Computed values

* Sr2Ca4TeSeS4 [C2]: PET-MAD-S 1.6 (machine-learned potential) isotropic aggregate VS 3.112 km/s, Debye characteristic temperature from elastic data 343.7 K
* Mn2VAl3 [P4/mmm]: r2SCAN meta-GGA bulk modulus B0 133 GPa
* Rb2SeCl4IBr [I4mm], +2.25% shear strain between [100] and [001]: MACE-MPA-0 (machine-learned potential) (remark: doubtful: the cells may differ in a second way, such as a distortion that only some of them made, so their differences needn't come from the stated change) energy relative to the unstrained structure -2.328 meV atom⁻¹, shearing stress 0.034 GPa
* Mg2YZn4 [I4/mmm]: HSE06 hybrid DFT density of states within about 0.2 eV of the Fermi energy 0.310 states/eV per atom
* CaCu2GeSi [I4mm]: BLYP E_f -0.35 eV/atom
* AgGa2SbSe2 [I-4m2]: DFT-LDA theoretical band gap 0.00 eV
* Mn6Se4TeS [Cm]: PET-OMat-S (machine-learned potential) E_f -0.34 eV/atom
* CdZn2SSe2 [Cm]: HISS+SOC theoretical band gap 2.53 eV
* La2Ru2GeSi [P4mm]: r2SCAN meta-GGA mean atomic volume 21.9 Å³ per atom
* BaPtTlSn2 [Imm2]: GGA-PBEsol minimum optical phonon frequency ω_min at the Γ point (imaginary modes negative) 43.98 cm-1
* orthorhombic OsB2 [Pmmn], at 3 GPa: r2SCAN meta-GGA mean atomic volume 9.1 Å³ per atom; vs expt.: OsB2 (Pmmn) at ambient pressure: volume = 9.18 Å³/atom (diffraction)
* MgPtP [P-6m2]: GGA-PBEsol Debye characteristic temperature from elastic data 243.0 K